Computed values

15R-silicon carbide, uniaxial strain ∥ [0001]: +0.5%
functional: Vashishta (force field)
volume per atom: 10.3 Å^3/atom
measured: unstrained SiC (P3m1): volume 10.34 Å³/atom (diffraction)

zinc nickel oxide (ZnNi3O4) [R-3m], (0001) biaxial strain, ε = +1%
functional: PBEsol+U
largest local spin magnetic moment μ_spin: 1.707 μB

Zn5MgS4Te2 [P3m1]
functional: HSE06@PBE
theoretical energy band gap: 1.00 eV

ZnSiN2 (zinc silicon nitride) [R3m], (0001) biaxial strain, ε = +1.6%
functional: LDA
ΔE vs. the undeformed cell: 6.343 meV/atom
⟨σ∥⟩ (tension positive): 6.630 GPa

lead hafnium hydride (PbHfH6) [R-3m]
functional: AM05
average DOS within approximately ±0.2 eV of the Fermi level: 0.140 states/eV per atom

SiCO4 [Cmmm]
functional: PBE+D3(BJ)
remark: without LO-TO splitting
ω_max(Γ): 994 cm^-1

ordered Hf0.5Zr0.5O2 [P-4m2], under +3% shear between [001] and [110]
functional: MACE-MPA-0+D3(BJ) (machine-learned potential)
ΔE vs. the undeformed cell: 0.227 meV/atom
shear stress: 0.242 GPa

Bi3Sb5 [R3m]
functional: PET-OMat-S+D3(BJ) (machine-learned potential)
remark: without LO-TO splitting
ω_max(Γ): 144 cm^-1

Co2Pd [Immm]
functional: MEAM (force field)
volume per atom: 12.5 Å^3/atom

indium aluminum oxide (InAlO3) [P6_3/mmc]
functional: PBEsol
theoretical energy band gap: 2.29 eV

NbRu [P4/mmm]
functional: WC
theoretical energy band gap: 0.00 eV

sodium antimonide (NaSb) [P2_1/c]
functional: r²SCAN
volume per atom: 29.8 Å^3/atom
measured: volume 29.80 Å³/atom (diffraction)

Te (tellurium) [C2/m]
functional: PBEsol
density: 6.793 g/cc
average nearest-neighbor distance: 3.144 Å
lattice parameter a: 4.415 Å
unit cell dimension b: 4.502 Å
lattice parameter c: 3.144 Å
lattice parameter β (conventional cell): 93.46 °
measured: Te (hexagonal-rhombohedral, metallic, P3121): density 6.24 g/cm³

lead ruthenium oxide (PbRuO4) [Cmmm]
functional: PBE
average DOS within approximately ±0.4 eV of the Fermi level: 0.381 states/eV per atom
largest local spin magnetic moment μ_spin: 1.045 μB

TiSiO4 (titanium orthosilicate) [Cmmm], (001) biaxial strain, ε = -1%
functional: PBE
hole effective mass mh* harmonically averaged over directions: 1.723 mₑ
ΔE vs. the undeformed cell: 2.419 meV/atom
⟨σ∥⟩ (tension positive): -4.276 GPa

palladium cobalt silicide (PdCo2Si6) [P-3m1]
functional: PBE
average DOS within approximately ±0.2 eV of the Fermi level: 0.260 states/eV per atom

GaY2BSb4 [Pm]
functional: PET-MAD-S 1.6 (machine-learned potential)
remark: without LO-TO splitting
ω_max(Γ): 526 cm^-1

cubic double perovskite GaSr2SbO6, (110) biaxial strain, ε = +2%
functional: HSE06@PBE
theoretical lowest direct bandgap: 2.401 eV

zirconium titanium vanadium silicide (ZrTiVSi3) [Amm2], under +1.5% shear between [001] and [010]
functional: r²SCAN
average DOS within approximately ±0.2 eV of the Fermi level: 0.417 states/eV per atom
ΔE vs. the undeformed cell: 1.224 meV/atom
shear stress: 1.691 GPa

Cu2ZnSnS4 [I-4], -2.4% biaxial strain in the (001) plane, other dimensions held
functional: PBE+D3(BJ)
theoretical energy band gap: 0.59 eV

B2NP [R3m]
functional: MACE-MPA-0 (machine-learned potential)
volume per atom: 9.0 Å^3/atom

MoWS2Se2 [P-6m2], (0001) biaxial strain, ε = -3%
functional: PET-OMAD-S+D3(BJ) (machine-learned potential)
ΔE vs. the undeformed cell: 29.71 meV/atom
⟨σ∥⟩ (tension positive): -9.415 GPa

BiBa2SbO6 [R-3], (10-10) biaxial strain, ε = -0.8%
functional: MACE-MPA-0 (machine-learned potential)
remark: without LO-TO splitting
ω_max(Γ): 672 cm^-1

Zr3Si3N8 [P-6]
functional: PET-OMAD-S (machine-learned potential)
bulk modulus K: 116 GPa